## tetragonal Ir2CrSr3O9 (P4/mmm), double counting: following, kelvin: 600
PBEsol+DMFT at 600 K results
magnetic ions' share of the states at the poorer edge of the gap by DMFT, taken as 0 if there is no gap or a wide band sets it: 0.0 %

## Ba2CoRuO6 (I4/mmm)
r²SCAN+U results
calculated band gap: 0.00 eV

## tetragonal W6Zr2Hf (I4_1/amd)
DFT (r2SCAN) results
bulk modulus: 226 GPa

## monoclinic CH3BF2 (P2_1/m)
hybrid DFT (HSE06) results
calculated least direct gap: 9.05 eV

## monoclinic MnAsO4 (C2/c)
DFT (r2SCAN) results
density: 4.56 g/cm³
energy above competing phases: 7 meV/atom
cohesive energy: 4.55 eV/atom

## tetragonal LiBC2O6 (I-42d)
hybrid DFT (HSE06) results
calculated least direct gap: 7.27 eV
density: 2.25 g/cm³
energy above competing phases: 159 meV/atom

## hexagonal PtLaGe (P-6m2)
DFT (r2SCAN) results
density: 9.78 g/cm³
energy above competing phases: 29 meV/atom
cohesive energy: 5.67 eV/atom
states at Fermi level: 0.74 per eV per atom

## rhombohedral Zn2P2Se6 (R-3)
DD-RSH-CAM with spin-orbit coupling results
calculated band gap: 2.59 eV

## tetragonal AgRbO (I4/mmm)
DFT (PBE) results
formation energy: -0.77 eV/atom

## hexagonal InNi3H (P6_3/mmc)
r²SCAN, from the elastic constants results
longitudinal sound speed of a polycrystal: 5.43 km/s
shear sound speed of a polycrystal: 2.80 km/s
Debye temperature from the elastic constants: 426 K

## Cs2VF6 (I4/mmm)
r²SCAN+U results
density: 3.94 g/cm³
energy above competing phases: -40 meV/atom

## rhombohedral Co4ZnS5 (R3m)
r²SCAN+rVV10 results
density: 4.24 g/cm³
energy above competing phases: 28 meV/atom
cohesive energy: 4.27 eV/atom

## monoclinic TaAlO4 (P2/c)
DFT (PBE) results
volume: 11.7 Å³/atom
measured: TaAlO4 (C2/m): volume 11.73 Å³/atom (diffraction)

## monoclinic Fe2Cs5P4 (C2)
DFT (r2SCAN) results
volume: 34.8 Å³/atom

## YIr3B2 (P6/mmm)
DFT (r2SCAN) results
bulk modulus: 264 GPa

## monoclinic Li4GeO5 (Pm)
hybrid DFT (HSE06) results
calculated band gap: 4.08 eV